Calculated properties

Compound	Space group	System	Method	Remark	Result	expt.
GeBi₂Te₄	#119	-	PBEsol	-	a 6.125 angstrom; c lattice constant 12.03 angstrom; mass per unit volume 7.364 g/cm3; average nearest-neighbour interatomic distance 2.997 angstrom	GeBi2Te4 (trigonal, R-3m): density = 7.512 g/cm³ (X-ray density)
Ge₄S₂SeTe	#6	-	rev-vdW-DF2	-	a 4.287 angstrom; lattice parameter b 3.911 angstrom; c lattice constant 11.39 angstrom; mass per unit volume 4.951 g/cm3; average nearest-neighbour interatomic distance 2.534 angstrom; β (conventional cell) 99.80 °	-
Cd₃SeTe₂	#21	biaxial ε_∥ = -4.5%, (100) plane	r2SCAN	-	a 4.776 angstrom; lattice parameter b 7.270 angstrom; c lattice constant 9.804 angstrom; mass per unit volume 6.550 g/cm3; average nearest-neighbour interatomic distance 2.738 angstrom; d_min(Se–first shell) 2.681 angstrom	-
NiCu₂	#139	biaxial ε_∥ = +0.8%, (001) plane	PBE	-	a 2.559 angstrom; c lattice constant 10.62 angstrom; mass per unit volume 8.871 g/cm3; average nearest-neighbour interatomic distance 2.514 angstrom; d_min(Ni–first shell) 2.514 angstrom; longest Ni bond length in the first coordination shell 2.559 angstrom	-
Mn₄ZnO₈	#12	biaxial ε_∥ = +1.6%, (001) plane	PBE	-	a 10.16 angstrom; lattice parameter b 5.948 angstrom; c lattice constant 6.027 angstrom; mass per unit volume 4.557 g/cm3; average nearest-neighbour interatomic distance 1.955 angstrom; d_min(O–first shell) 1.918 angstrom	-
CsRb	P4/mmm	-	PBE	doubtful	a 5.677 angstrom; c lattice constant 6.319 angstrom; longest Cs bond length in the first coordination shell 6.319 angstrom	-
CdZnCl₄	-	two-dimensional crystal	PBE	-	a 3.742 angstrom; lattice parameter b 6.524 angstrom; average nearest-neighbour interatomic distance 2.529 angstrom; vertical height h between the lowest and highest atoms 2.853 angstrom; d_min(Cl–first shell) 2.486 angstrom; longest Cl bond length in the first coordination shell 2.658 angstrom	-
MgDy₃Ni₃	#62	-	PBE	-	a 15.60 angstrom; lattice parameter b 4.051 angstrom; c lattice constant 8.878 angstrom	-
Ni₆GeSi	#123	uniaxial strain ∥ [001]: -2%	PBE	-	a 3.569 angstrom; c lattice constant 6.945 angstrom; mass per unit volume 8.503 g/cm3; average nearest-neighbour interatomic distance 2.472 angstrom; d_min(Si–first shell) 2.455 angstrom; longest Si bond length in the first coordination shell 2.523 angstrom	-
NdAlSi	#109	-	PBE	-	a 4.256 angstrom; c lattice constant 14.58 angstrom; mass per unit volume 5.014 g/cm3; average nearest-neighbour interatomic distance 2.693 angstrom; d_min(Al–first shell) 2.424 angstrom; longest Al bond length in the first coordination shell 2.453 angstrom	a = 4.197, c = 14.492 Å (single crystal, 100 K, single-crystal neutron diffraction)
Sn2CGe	P63mc	-1% biaxial strain in the (0001) plane	PBEsol	-	a 3.859 angstrom; c lattice constant 13.32 angstrom; mass per unit volume 6.227 g/cm3; average nearest-neighbour interatomic distance 2.309 angstrom; d_min(C–first shell) 2.196 angstrom; longest C bond length in the first coordination shell 2.312 angstrom	-
K₄NaAgCl₆	#65	-	PBE	-	a 6.218 angstrom; lattice parameter b 18.15 angstrom; c lattice constant 6.215 angstrom; mass per unit volume 2.368 g/cm3; average nearest-neighbour interatomic distance 2.901 angstrom; d_min(Ag–first shell) 2.724 angstrom	-
Li₃SiC₂	#44	-	PBE	-	a 3.971 angstrom; lattice parameter b 5.649 angstrom; c lattice constant 16.28 angstrom; mass per unit volume 1.327 g/cm3; average nearest-neighbour interatomic distance 1.872 angstrom	-
TaVO5	P21/m	+2.4% biaxial strain in the (001) plane	PBE+D3(BJ)	-	a 6.631 angstrom; lattice parameter b 3.844 angstrom; c lattice constant 6.845 angstrom; mass per unit volume 5.937 g/cm3; average nearest-neighbour interatomic distance 1.803 angstrom; d_min(O–first shell) 1.585 angstrom	-
Cr₂WHfN₄	#156	-	PBEsol	doubtful	a 2.811 angstrom; c lattice constant 21.85 angstrom; mass per unit volume 11.60 g/cm3; average nearest-neighbour interatomic distance 2.082 angstrom	-
MnCo	#187	uniaxial strain ∥ [0001]: -1.5%	r2SCAN	-	a 2.450 angstrom; c lattice constant 3.856 angstrom; mass per unit volume 9.434 g/cm3; average nearest-neighbour interatomic distance 2.391 angstrom; d_min(Mn–first shell) 2.391 angstrom; longest Mn bond length in the first coordination shell 2.450 angstrom	-
NbWO₄	#31	-	r2SCAN	-	a 2.779 angstrom; lattice parameter b 9.946 angstrom; c lattice constant 4.965 angstrom; mass per unit volume 8.246 g/cm3; average nearest-neighbour interatomic distance 1.985 angstrom	-
W₂O₃S₃	#35	at a pressure of 4 GPa	rev-vdW-DF2	-	a 7.282 angstrom; lattice parameter b 9.157 angstrom; c lattice constant 4.730 angstrom; mass per unit volume 5.390 g/cm3; average nearest-neighbour interatomic distance 1.986 angstrom; d_min(O–first shell) 1.731 angstrom	-
InGaPAs	R3m	-	PBE	-	a 4.141 angstrom; c lattice constant 20.29 angstrom; mass per unit volume 4.802 g/cm3; average nearest-neighbour interatomic distance 2.461 angstrom	-
PtPdSi₂	#31	uniaxial strain ∥ [010]: -3%	r2SCAN	-	a 3.597 angstrom; lattice parameter b 5.416 angstrom; c lattice constant 6.063 angstrom; mass per unit volume 10.06 g/cm3; average nearest-neighbour interatomic distance 2.410 angstrom; d_min(Si–first shell) 2.399 angstrom	-
CsSc₃Au₂Te₆	#12	uniaxial strain ∥ [010]: +1.5%	LDA	-	a 17.27 angstrom; lattice parameter b 4.208 angstrom; c lattice constant 10.29 angstrom; mass per unit volume 6.800 g/cm3; average nearest-neighbour interatomic distance 2.858 angstrom; d_min(Sc–first shell) 2.810 angstrom	-
Ag₂CuSn	#25	-	PBEsol	-	a 4.594 angstrom; lattice parameter b 5.900 angstrom; c lattice constant 4.964 angstrom; mass per unit volume 9.825 g/cm3; average nearest-neighbour interatomic distance 2.816 angstrom; d_min(Sn–first shell) 2.808 angstrom	-
CoPd	#156	uniaxial strain ∥ [11̄00]: +1.5%	PBEsol	-	a 2.672 angstrom; c lattice constant 16.73 angstrom; mass per unit volume 10.73 g/cm3; average nearest-neighbour interatomic distance 2.536 angstrom; d_min(Pd–first shell) 2.572 angstrom; longest Pd bond length in the first coordination shell 2.816 angstrom	-
AgSbCl4	C2/m	+1% biaxial strain in the (100) plane	PBE+D3(BJ)	-	a 11.72 angstrom; lattice parameter b 3.982 angstrom; c lattice constant 7.060 angstrom; mass per unit volume 3.797 g/cm3; average nearest-neighbour interatomic distance 2.676 angstrom; d_min(Cl–first shell) 2.640 angstrom	-
Mo₂SeTe₃	-	two-dimensional crystal, uniaxial ΔL/L_0 = +0.5% along the in-plane direction orthogonal to a shortest lattice vector	PBEsol	-	a 3.425 angstrom; lattice parameter b 5.961 angstrom; average nearest-neighbour interatomic distance 2.612 angstrom; vertical height h between the lowest and highest atoms 3.671 angstrom; d_min(Se–first shell) 2.525 angstrom; longest Se bond length in the first coordination shell 2.531 angstrom	-
KNiSiO₄	#173	-	PBE+U	-	a 5.240 angstrom; c lattice constant 9.047 angstrom	-
SrGe₆N₈	#44	-	r2SCAN	-	a 8.282 angstrom; lattice parameter b 9.705 angstrom; c lattice constant 5.085 angstrom; mass per unit volume 5.163 g/cm3; average nearest-neighbour interatomic distance 1.884 angstrom	-
CoCuIn	#156	biaxial ε_∥ = +0.5%, (0001) plane	LDA	-	a 4.215 angstrom; c lattice constant 5.188 angstrom; mass per unit volume 9.876 g/cm3; average nearest-neighbour interatomic distance 2.531 angstrom; d_min(Co–first shell) 2.545 angstrom; longest Co bond length in the first coordination shell 3.013 angstrom	-
SrHfTa₂O₈	#8	biaxial ε_∥ = +1.5%, (001) plane	PBEsol	-	a 15.30 angstrom; lattice parameter b 3.923 angstrom; c lattice constant 5.617 angstrom; mass per unit volume 7.517 g/cm3; average nearest-neighbour interatomic distance 1.976 angstrom; d_min(O–first shell) 1.824 angstrom	-
Co2Al13Cd	Amm2	+1% biaxial strain in the (001) plane	PBE	-	a 8.633 angstrom; lattice parameter b 5.335 angstrom; c lattice constant 11.56 angstrom; mass per unit volume 3.624 g/cm3; average nearest-neighbour interatomic distance 2.552 angstrom; d_min(Co–first shell) 2.420 angstrom	-
hafnium germanate	#115	at a pressure of 5 GPa	PBEsol	-	a 3.398 angstrom; c lattice constant 5.250 angstrom; mass per unit volume 8.631 g/cm3; average nearest-neighbour interatomic distance 1.935 angstrom; ⟨d_NN⟩ (Ge site, 4-fold coordination) 1.907 angstrom	-
TaVN2	P-6	+1.5% uniaxial strain along [0001]	PBE	-	a 5.079 angstrom; c lattice constant 5.679 angstrom; mass per unit volume 10.20 g/cm3; average nearest-neighbour interatomic distance 2.048 angstrom; d_min(N–first shell) 2.019 angstrom; longest N bond length in the first coordination shell 2.137 angstrom	-